Calculated properties

When Na2MnO3 (C2/m) is calculated with r²SCAN+U, the mean atomic volume is 10 Å3/atom. We ran HSE on orthorhombic perovskite AlScO3 and found that its maximum directional lattice thermal conductivity κ_lat at T = 300 K (BTE with HSE06 force constants) is 11.67 W/m-K. When the (010) surface of Sr2Rh5B4 (Fmmm) is calculated with r²SCAN, the vacuum work function is 2.4 eV. When rhombohedral perovskite AlBiO3 is calculated with HSE, the calculated smallest direct gap is 4.14 eV and the calculated E_g (with SOC) is 3.71 eV. We ran r²SCAN's bands fitted to HSE06's (with spin-orbit coupling) on monoclinic ZnSbO2Cl (P21/m, monoclinic) and found that its energy gap E_g of the band structure used, at the HSE06+SOC level is 3.87 eV. When Mg4Te3S (Pmm2) is calculated with r²SCAN+rVV10, the lattice thermal conductivity along the most conductive direction at 300 K (BTE, r2SCAN) is 9.53 W/m-K. We ran HSE on In2TiO5 (Pnma) and found that its total magnetic moment per atom is 0.0 μB/atom. When Li3PdH2 (P4/mmm) is calculated with r²SCAN (remark: the magnetic order is undecided), the maximum local moment m_max is 0.04 μB, the spontaneous magnetization is 0.07 T and the absolute value of the spin polarization at E_F is 15 %. When rhombohedral Pt6Ho2B (R-3m, rhombohedral) is calculated with r²SCAN, the ρ_calc is 17.22 g/cm^3, the formation energy with respect to competing phases is -24 meV atom⁻¹ and the density of states at the Fermi level is 0.21 per eV per atom. When 1T-HfS2 (P-3m1) is calculated with r²SCAN+rVV10, the mean atomic volume is 22 Å3/atom. We ran Boltzmann equation in r²SCAN+rVV10, with Hg's mass set to 112.4 on tetragonal SnHgAs2 (I-42d, tetragonal) (temperature: 300, grain: 20, mass of: Hg, mass: 112.4) (remark: without scattering by electrons) and found that its average lattice thermal conductivity at 300 K (BTE, r2SCAN) with the atomic mass of one element changed is 1.55 W/m-K, its maximum directional κ_L at 300 K from the r2SCAN phonon Boltzmann transport equation with one element's mass modified is 1.59 W/m-K, its r2SCAN BTE phonon thermal conductivity κ_ph in the direction of poorest heat conduction at 300 K, with one element assigned a different mass is 1.48 W/m-K, its r2SCAN-BTE phonon thermal conductivity anisotropy factor (highest/lowest direction) at 300 K after changing the atomic mass of one element is 1.07, its κ_lat (avg., isotopically pure, 300 K, r2SCAN-BTE, mass of one element modified) is 1.55 W/m-K and its κ_ph,a (300 K, r2SCAN BTE, modified mass for one atomic species) is 1.59 W/m-K. When tetragonal CoBa2Si2O7 (P-421m, tetragonal) is calculated with r²SCAN+U, the ρ_calc is 4.53 g/cm^3 and the formation energy with respect to competing phases is -18 meV atom⁻¹. When TcP3 (Pnma) is calculated with r²SCAN, the energy separation to the next conduction band at the CBM is 0.28 eV, the closest approach in energy of the top valence band to the next lower band around the VBM is 0.00 eV, the hole effective mass in the lightest direction is 0.81 m0, the maximum eigenvalue of the hole effective-mass tensor is 1.38 m0, the absolute VBM offset between spin channels is 0.00 eV and the splitting between the top two valence bands at the VBM is 0.03 eV. We ran r²SCAN on hexagonal Sn3PdBa2 (P6/mmm, hexagonal) and found that its formation energy from the elements is -0.8 eV/atom. We ran r²SCAN on tetragonal AlNi4 (I4/m, tetragonal) and found that its maximum local moment m_max is 0.44 μB, its spontaneous magnetization is 0.33 T, its absolute value of the spin polarization at E_F is 53 % and its energy of the lowest non-ferromagnetic order relative to the ferromagnetic state is 11 meV per magnetic atom. When orthorhombic Cr2PbTeO8 (Cmmm, orthorhombic) is calculated with r²SCAN+U, the bulk modulus B_0 is 202 GPa. We ran r²SCAN on a monoclinic Mg2Ge2As3P(100) slab (C2, monoclinic) and found that its specific surface energy is 0.8 J/m2. We ran HSE06 with independent particles on orthorhombic Cu2SiTe3 (Cmc21, orthorhombic) and found that its ion-clamped IPA dielectric constant computed on HSE06 bands is 9.68 and its HSE06 absorption coefficient at 248 nm is 92.50 per μm. When defect chalcopyrite Ga2ZnS4 is calculated with Boltzmann equation in r²SCAN, the Wigner coherence term as a fraction of the total lattice thermal conductivity at 300 K (r2SCAN, Boltzmann transport) is 0.45 %, the ratio of maximum to minimum directional lattice thermal conductivity at 300 K from the Boltzmann transport equation with the r2SCAN functional is 1.33, the r2SCAN BTE phonon thermal conductivity κ_ph in the direction of poorest heat conduction at 300 K is 13.67 W/m-K, the average phonon linewidth-to-frequency ratio at 300 K from the Boltzmann transport equation with r2SCAN is 0.85 %, the directionally averaged lattice thermal conductivity κ_L at 300 K from the r2SCAN phonon BTE is 15.19 W/m-K and the mean phonon thermal conductivity κ_ph at 300 K and 20 nm grain size calculated with the r2SCAN functional is 2.58 W/m-K. When orthorhombic Nd2O5C (Cmcm, orthorhombic) is calculated with HSE, the HSE06 maximum zone-center phonon frequency without the non-analytical term correction is 1604 cm^-1, the HSE06 I_IR of the most intense line is 2072 km/mol per formula unit, the summed intensity of all IR-active modes per unit volume with the HSE06 hybrid functional is 65.13 km/mol per Å³, the strongest IR line intensity normalized to the sum of all IR intensities, calculated with HSE06 is 29 % and the position of the strongest IR peak (HSE06) is 1509 cm^-1. We ran r²SCAN0 on Na3Lu(PO4)2 (C2/m) and found that its formation energy from the elements is -2.8 eV/atom. When a fcc Au(211) slab is calculated with r²SCAN, the specific surface energy is 1.0 J/m2. In experiments on Au (Fm-3m), the mean surface energy is 1.41 J/m² (near melting point). We ran PBEsol, with HSE06's band energies on trigonal Ir2CaP2 (P3221, trigonal) (remark: not converged) and found that its electron transport relaxation time τ_e is 27 fs, its μ_e (best axis, full e–ph matrix elements) is 53 cm²/Vs, its hole momentum relaxation time is 34 fs, its hole mobility parallel to the c axis of a uniaxial crystal is 89 cm²/Vs, its hole mobility along the highest-mobility axis (full matrix elements) is 89 cm²/Vs and its μ_n in the basal plane of a hexagonal, trigonal or tetragonal structure is 53 cm²/Vs. We ran r²SCAN+rVV10 on orthorhombic Ba2KO (Cmme, orthorhombic) and found that its formation energy from the elements is -1.4 eV/atom. We ran Eliashberg theory (on r²SCAN's linear response, with PBEsol's spin-orbit correction) on Y4TaN5 (I4) and found that its ξ_clean (r²SCAN, incl. spin-orbit coupling correction, if any) is 248 nm, its λ⟨ω²⟩ (r2SCAN, with any SOC correction) is 828 meV² and its logarithmic average phonon frequency ω_log is 29.9 meV. We ran r²SCAN+rVV10 on a monoclinic Sb4O5Cl2(100) slab (P21/c, monoclinic) and found that its IP is 6.8 eV. We ran r²SCAN on hexagonal PdHf4C3 (P63/mmc, hexagonal) and found that its total magnetic moment per atom is 0.0 μB/atom. When double perovskite Ba2MnWO6 (Fm-3m) is calculated with r²SCAN+U with independent particles and r²SCAN+U's gap, at long wavelengths, the long-wavelength birefringence in the independent-particle approximation is 0.000 and the long-wavelength refractive index (IPA) is 2.22. When cubic Zn4B6O12Se (I-43m, cubic) is calculated with HSE, the τ_4ph⁻¹/τ_tot⁻¹ for heat-carrying phonons at T = 300 K (HSE06, Boltzmann equation) is 3.7 %. We ran r²SCAN on a tetragonal MnGe2(101) slab (I4/mcm, tetragonal) and found that its vacuum work function is 4.4 eV. We ran r²SCAN on monoclinic Zr2Sc2N3 (C2/m, monoclinic) and found that its modulus of rigidity is 115 GPa and its modulus of elasticity in tension is 284 GPa. We ran HSE on orthorhombic CrBaO4 (Pnma, orthorhombic) and found that its calculated smallest direct gap is 4.41 eV. In experiments on it, the band gap is 2.63 eV (powder, UV-visible diffuse reflectance).